DFT results

With PET-OMAD-S (machine-learned potential), we obtain for intermetallic TiPd₂Sn (No. 123) a single-crystal elastic constant C44 of 49.77 GPa, a VRH Poisson's ratio of 0.385, a longitudinal sound velocity vl (polycrystalline) of 4.433 km s⁻¹, a transverse wave speed cT in a polycrystalline solid of 1.919 km s⁻¹ and an elastic Debye temperature θD of 252.9 K. Experimentally, TiPd2Sn (I4/mmm) has a Debye temperature of 237 K (polycrystal, calorimetric, low-temperature specific heat).
Calculations on CoRhIn2O8 (P-1) with PBEsol+SOC yield a density of states within about 0.4 eV of the Fermi energy of 0.629 states/eV per atom, a largest on-site spin moment of 0.893 μ_B and a maximum on-site orbital magnetic moment (absolute value) of 0.034 μ_B.
With r2SCAN meta-GGA, we obtain for intermetallic HfAu₂In (No. 225) a density of states within about 0.2 eV of the Fermi energy of 0.298 states/eV per atom, a polarization-averaged intraband plasma energy of 5.718 eV and an orientation-averaged ρλ product of 14.24 10⁻¹⁶ Ω m².
Calculations on Pd5Hf (Cmmm) with HSE06 hybrid DFT yield a calculated E_gap of 0.00 eV.
Calculations on Heusler YAu₂In (No. 225) with r2SCAN meta-GGA yield a density of states within about 0.2 eV of the Fermi energy of 0.398 states/eV per atom and an average electron speed at the Fermi level of 8.764 10⁵ m/s.
Calculations on MgGaAlS₃Te (No. 1) with PET-OMAD-S+D3(BJ) (machine-learned potential) yield an elastic Debye temperature θD of 278.1 K.
Calculations on intermetallic La₂ZnGa (No. 25) with HSE06 hybrid DFT yield a density of states within about 0.2 eV of the Fermi energy of 0.839 states/eV per atom and an average electron speed at the Fermi level of 2.872 10⁵ m/s.
With PET-OMAD-S (machine-learned potential), we obtain for coesite (silicon(IV) oxide) (No. 15) (+1.2% biaxial strain parallel to (100)) an E_strain of 2.070 meV/atom and an average in-plane stress (σxx + σyy)/2 (tensile > 0) of 2.299 GPa.
Calculations on intermetallic Co₂MnAl (No. 123) with SevenNet-0 (machine-learned potential) yield a lowest q = 0 optical phonon frequency ν_opt (minus sign if imaginary) of 102.3 cm-1.
With HSE06 hybrid DFT, we obtain for BaSe₂S (No. 113) (-1% uniaxial strain parallel to [100]) a unit cell dimension c of 4.365 Å, a theoretical density of 4.845 g/cm^3, a nearest-neighbor distance averaged over all atoms of 2.502 Å, a distance from sulfur to the closest atom in its first coordination shell of 2.228 Å, a longest S bond length in the first coordination shell of 2.228 Å and an average strain perpendicular to the loading direction of 0.369 %.
With MACE-MPA-0 (machine-learned potential), we obtain for intermetallic Ti₂PtCuAl₂ (No. 187) a lowest q = 0 optical phonon frequency ν_opt (minus sign if imaginary) of 75.26 cm-1.
Calculations on gallium aluminum nitride (GaAl₃N₄) (No. 6) with GGA-PBEsol yield a volume per atom of 10.7 Å³ per atom.